Simulation summary

L12 TiPt$_{3}$, at 4 GPa / HISS+SOC / calculated bandgap energy 0.00 eV
SrZnInGe2 (Imm2) / DFT (PBEsol) / calculated bandgap energy 0.00 eV
V$_{3}$WRu$_{2}$ (P4/mmm) / DFT (PBEsol) / heat of formation -0.22 eV/atom
Pd$_{2}$AuAl$_{3}$ (P4/mmm) / optB88-vdW / density of electronic states g(E) within roughly 0.2 eV on either side of the Fermi level 0.257 states/eV per atom
Cu$_{2}$InGaTe$_{2}$Se$_{2}$ (Fmm2) / DFT-LDA / heat of formation -0.23 eV/atom
Cu$_{2}$GeSTe$_{2}$ (Imm2) / DFT (PBEsol) / density of electronic states g(E) within roughly 0.2 eV on either side of the Fermi level 0.262 states/eV per atom / polycrystalline shear modulus in the Voigt-Reuss-Hill approximation 23.62 GPa / modulus of elasticity (Hill average) 63.10 GPa / ν$_{H}$ 0.336 / isotropic aggregate V$_{P}$ 4.056 km s⁻¹ / v$_{t}$ (polycrystal) 2.016 km s⁻¹
CdCl3 (C2) / DFT (PBEsol) / volume per atom 32.2 A^3/atom
La$_{6}$As$_{2}$Se$_{3}$S (C2) / r2SCAN+D4+SOC / density of electronic states g(E) within roughly 0.4 eV on either side of the Fermi level 0.478 states/eV per atom
LiZn$_{2}$ScO$_{4}$ (I-42m), on the lattice of LiZn2AlO4 / HSE06 hybrid DFT / calculated E$_{g}$ (direct) 4.847 eV
chalcopyrite CuInS2 (I-42d) / HSE06 hybrid DFT / calculated bandgap energy 1.23 eV; vs experiment: band gap = 1.5 eV (optical absorption and thermoreflectance)
HgCPN (P2$_{1}$/m) / optPBE-vdW (remark: doubtful: the cell and its end members may not have kept one structure) / enthalpy of mixing ΔH$_{mix}$ from the P21/c end members HgCN$_{2}$ and HgCP$_{2}$ -231.7 meV atom⁻¹
BeZnS$_{2}$ (Cm) / HSE06 hybrid DFT / calculated bandgap energy 4.10 eV
ScGe2InSeS4 (Cm) / evGW0@r2SCAN / calculated bandgap energy 0.64 eV
2H-WS$_{2}$, +1.12% shear strain between [11-20] and [0001] / r2SCAN+D3(BJ) / lowest optical-branch frequency at the BZ center (negative for an imaginary mode) 25.42 1/cm
ZnGeO$_{3}$ (Amm2) / HSE06 hybrid DFT (remark: doubtful: it includes the strain energy of another functional's geometry) / E − E(R-3) 28.29 meV atom⁻¹
stannite Cu$_{2}$CdSnSe$_{4}$ (I-42m), +4.5% uniaxial strain along [001] / SOGGA (remark: without LO-TO splitting) / top zone-centre optical mode 224 1/cm
CaF$_{2}$ (Fm-3m) / r2SCAN meta-GGA / volume per atom 13.5 A^3/atom; vs experiment: volume = 13.59 Å³/atom (diffraction)
TiPdAuIn (F-43m) / PET-OMat-S (machine-learned potential) / volume per atom 17.6 A^3/atom
NaHF$_{2}$ (R-3m) / DFT (PBEsol) / direction-averaged optical dielectric constant 1.732 / polarization-averaged long-wavelength refractive index 1.316 / optical birefringence (extraordinary minus ordinary) 0.074; vs experiment: refractive index = 1.26 (at 589 nm, middle principal value)
RbF$_{2}$ (I4/mmm), +3% uniaxial strain along [100], other dimensions held / HSE06 hybrid DFT / density of electronic states g(E) within roughly 0.2 eV on either side of the Fermi level 1.282 states/eV per atom / average Fermi velocity 1.353 10⁵ m/s
MgTi5 (P-6m2), at 5 GPa / r2SCAN meta-GGA / unit cell dimension a 2.909 Å / lattice parameter c 14.07 Å / ρ 4.246 g cm⁻³ / mean distance to the closest neighbouring atom 2.807 Å / shortest Mg–X distance (X in the first shell) 2.909 Å / maximum distance from Mg to its first-shell neighbors 3.037 Å
Y$_{2}$CN$_{2}$O$_{2}$ (P6$_{3}$/mmc) / HSE06 hybrid DFT / calculated bandgap energy 5.18 eV
Y2BiO2 (I4/mmm) / r2SCAN meta-GGA / volume per atom 20.2 A^3/atom
RbNaH$_{2}$ (Amm2) / r2SCAN meta-GGA (remark: doubtful: the cell and its end members may not have kept one structure) / enthalpy of mixing ΔH$_{mix}$ from the P63/mmc end members NaH and RbH 54.62 meV atom⁻¹